{"formula": "Mn6Sn6V", "sg": "P6/mmm", "xc": "PBE", "V/N [A^3/atom]": 17.3}
{"formula": "Y5Ga2N7", "sg": "R3m", "xc": "PET-OMat-S (machine-learned potential)", "remark": "without LO-TO splitting", "maximum zone-center phonon frequency (no LO-TO splitting) [cm⁻¹]": 624}
{"formula": "ZrTi2N3", "sg": "Immm", "case": "+1% biaxial strain in the (001) plane", "xc": "r2SCAN+rVV10", "D(E) averaged from about 0.2 eV below to about 0.2 eV above E_F [states/eV per atom]": 0.419}
{"formula": "Ge2MgNi2O8", "sg": "P-3c1", "xc": "PBE+U", "formation energy per atom [eV atom⁻¹]": -1.69}
{"formula": "InLi2Ni", "sg": "F-43m", "case": "-1.2% (111) biaxial strain", "xc": "PBEsol", "unit-cell parameter a [Å]": 6.084, "ρ_calc [g cm⁻³]": 5.528, "mean distance to the closest neighbouring atom [Å]": 2.621, "smallest first-neighbour distance of nickel [Å]": 2.619, "longest Ni bond length in the first coordination shell [Å]": 2.682, "out-of-plane strain normal to (111) [%]": 0.637}
{"formula": "BaHf2O6Sr", "sg": "P4/mmm", "xc": "r²SCAN", "remark": "doubtful: it includes the strain energy of another functional's geometry", "formation energy per atom [eV atom⁻¹]": -3.72}
{"formula": "HfNb2O8Ti", "sg": "Pm", "xc": "AM05", "D(E) averaged from about 0.4 eV below to about 0.4 eV above E_F [states/eV per atom]": 0.448}
{"formula": "N8Si5Zr", "sg": "Pm", "case": "-2.4% (100) biaxial strain", "xc": "PBE", "strain energy [meV per atom]": 14.52, "average of the two in-plane principal stresses (tension taken as positive) [GPa]": -8.431}
{"formula": "manganese(II) tungstate", "sg": "P2/c", "case": "alternating spin-up and spin-down (100) planes", "xc": "HSE06", "total magnetic moment per atom [μB per atom]": 0.00}
{"formula": "La2O6RuTi", "sg": "Fm-3m", "case": "keeping the La2RuAlO6 lattice", "xc": "LDA", "remark": "doubtful: the gap is so narrow that the bands may be crossed or inverted", "calculated lowest direct band-gap energy E_dir [eV]": 0.987}
{"formula": "Al2LaO6Y", "sg": "I-42m", "xc": "PBEsol", "unit-cell parameter a [Å]": 5.257, "c-axis lattice parameter [Å]": 7.538, "ρ_calc [g cm⁻³]": 6.022, "mean distance to the closest neighbouring atom [Å]": 1.993}
{"formula": "Br5CdCs3", "sg": "I4/mcm", "case": "keeping the Cs3ZnBr5 lattice", "xc": "HSE06", "calculated lowest direct band-gap energy E_dir [eV]": 4.376}
{"formula": "AlInO3", "sg": "R-3c", "case": "-1% (0001) biaxial strain", "xc": "PBE", "unit-cell parameter a [Å]": 5.178, "c-axis lattice parameter [Å]": 13.10, "ρ_calc [g cm⁻³]": 6.218, "mean distance to the closest neighbouring atom [Å]": 1.952, "smallest first-neighbour distance of aluminum [Å]": 1.920, "longest Al bond length in the first coordination shell [Å]": 1.920}
{"formula": "S5Se3Sn4", "sg": "Pm", "case": "Pm ordering, 54% unlike pairs", "lab value": "SnS1.25Se0.75 (alloy, P-3m1): optical gap 1.71 eV (300 K, piezoreflectance)", "xc": "revTPSS", "calculated lowest direct band-gap energy E_dir [eV]": 0.881}
{"formula": "Li2Se2V", "sg": "P-4m2", "case": "FM spin arrangement", "xc": "HSE06", "calculated electronic band gap [eV]": 0.00}
{"formula": "ClH3Li4O3", "sg": "P2_1/m", "xc": "LAK", "remark": "doubtful: it includes the strain energy of another functional's geometry", "formation energy per atom [eV atom⁻¹]": -1.80}
{"formula": "Al2AsSb", "sg": "P3m1", "xc": "PET-OMat-S+D3(BJ) (machine-learned potential)", "remark": "without LO-TO splitting", "maximum zone-center phonon frequency (no LO-TO splitting) [cm⁻¹]": 359}
{"formula": "Ru2Co2CuAl3", "sg": "P2/m", "case": "+3% biaxial strain in the (001) plane", "xc": "r²SCAN", "D(E) averaged from about 0.2 eV below to about 0.2 eV above E_F [states/eV per atom]": 0.884}
{"formula": "Bi2MnSe4", "case": "2D slab", "xc": "r²SCAN", "calculated electronic band gap [eV]": 0.97}
{"formula": "platinum diselenide", "case": "2D slab", "xc": "PBE", "mean in-plane stiffness (2D Young's modulus) [N/m]": 69.08}
{"formula": "BaFeO4Rh", "sg": "Pmmn", "xc": "PBE+U", "unit-cell parameter a [Å]": 6.205, "b lattice parameter [Å]": 12.30, "c-axis lattice parameter [Å]": 5.317}
{"formula": "Sc2CO", "sg": "P-6m2", "xc": "SevenNet-0 (machine-learned potential)", "formation energy per atom [eV atom⁻¹]": -1.77}
{"formula": "AlCuNbRu", "sg": "Pmmm", "xc": "MACE-MPA-0 (machine-learned potential)", "remark": "doubtful: it relaxed to a cell whose proportions differ from the given one's by over 8%", "softest optical mode frequency at q = 0 (negative if unstable) [cm⁻¹]": 93.81}
{"formula": "Ge4Pd3Pt", "sg": "Pm", "case": "-1% (001) biaxial strain", "xc": "MS2", "D(E) averaged from about 0.2 eV below to about 0.2 eV above E_F [states/eV per atom]": 0.292}